Within GGA-PBE, NbCrSi (P-62m) (+0.8% uniaxial strain along [11-20]) is found to have a mean atomic volume of 14 Å3/atom.

Zn3S2Se (C222) was studied in MACE-MPA-0+D3(BJ) (machine-learned potential), where its mean atomic volume equals 19 Å3/atom.

cubic ZrC was studied in rSCAN, where its mean atomic volume equals 13 Å3/atom. Experimentally, it has a volume of 12.98 Å³/atom (298 K, diffraction).

ordered W0.5Mo0.5Se2 (P-6m2) was studied in PBE+D3(BJ), where its mean atomic volume equals 20 Å3/atom.

Within MACE-MPA-0 (machine-learned potential), YCN (C2/m) is found to have a mean atomic volume of 15 Å3/atom.

TiMoCoNi (F-43m) was studied in EAM (force field), where its mean atomic volume equals 14 Å3/atom.

Within AM05, TaMo (Pm-3m) is found to have a mean atomic volume of 16 Å3/atom.

CoVSe4 (Cmmm) (at 7.5 GPa) was studied in DFT-LDA, where its mean atomic volume equals 17 Å3/atom.

Sn2CGe (R3m) was studied in WC, where its mean atomic volume equals 23 Å3/atom.

Within PBE+D3(BJ), WVS4 (P-6m2) (biaxial ε_∥ = +0.5%, (0001) plane) is found to have a mean atomic volume of 17 Å3/atom.

Within GGA-PBE, Al2Cu (P-3m1) is found to have a mean atomic volume of 15 Å3/atom. Measurements on Al2Cu (I4/mcm) find a volume of 14.96 Å³/atom (diffraction).

Within GGA-PBEsol, NiCoB2 (P2_1/m) (uniaxial strain ∥ [100]: -1.5%) is found to have a mean atomic volume of 8 Å3/atom.

Al (Fm-3m) was studied in GGA-PBEsol, where its mean atomic volume equals 16 Å3/atom. Measurements on it find a volume of 16.41 Å³/atom (diffraction).

Within MACE-MPA-0 (machine-learned potential), La2ScGaO6 (Fm-3m) (pressurized to 5 GPa) is found to have a mean atomic volume of 12 Å3/atom.

Within GGA-PBEsol, Pd4Au3Ag2In3 (P-3m1) (pressurized to 3 GPa) is found to have a mean atomic volume of 16 Å3/atom.

Within r²SCAN, Ca3Ag8 (Im-3m) is found to have a mean atomic volume of 22 Å3/atom.

Within MEAM (force field), MnFeNi6 (Cmmm) (biaxial ε_∥ = -1.5%, (001) plane) is found to have a mean atomic volume of 11 Å3/atom.

Within GGA-PBE, ordered Ta0.25Nb0.75Bi (Pmm2) is found to have a mean atomic volume of 23 Å3/atom.

Within MACE-MPA-0 (machine-learned potential), FePO4 (Cmcm) is found to have a mean atomic volume of 11 Å3/atom. In experiments on FePO4 (P3121), the volume is 13.66 Å³/atom (293 K, diffraction).

GdNi9Si4 (I4/mcm) was studied in PBE+U, where its mean atomic volume equals 12 Å3/atom.

Within GGA-PBE, TiVC2 (P4/mmm) is found to have a mean atomic volume of 10 Å3/atom.

wurtzite BP (P63mc) (at 10 GPa) was studied in DFT-LDA, where its mean atomic volume equals 11 Å3/atom. Experimentally, BP (F-43m) at ambient pressure has a volume of 11.77 Å³/atom (diffraction).

In3P2As (P3m1) (+1.5% biaxial strain in the (0001) plane) was studied in DFT-LDA, where its mean atomic volume equals 26 Å3/atom.

Within PET-OMat-S (machine-learned potential), Na4SeSO8 (F222) (uniaxial strain ∥ [100]: -1.2%) is found to have a mean atomic volume of 14 Å3/atom.